First-principles data

Crystal & Symmetry & System & Functional & Remark & Result & lab value \\
\hline
YHfP2 & R-3m & - & hybrid DFT (HSE06) & - & calculated band gap 0.0 eV & - \\
mercury selenide & #160 & on the lattice of CdSe & DFT (r2SCAN) & without LO-TO splitting & maximum zone-center phonon frequency (no LO-TO splitting) 182 cm^-1 & unstrained HgSe (F-43m): highest zone-centre phonon 133 cm⁻¹ (90 K, Raman scattering) \\